* SiO₂ (P3̄m1): PBEsol+D3(BJ) calculated smallest direct gap 6.483 eV [observed: SiO2 (P42/mnm): optical gap = 8.75 eV (single crystal, 290 K, optical absorption threshold)]
* CaSc2In4 (I4/mmm): PBEsol (remark: without LO-TO splitting) highest zone-center phonon 234 cm-1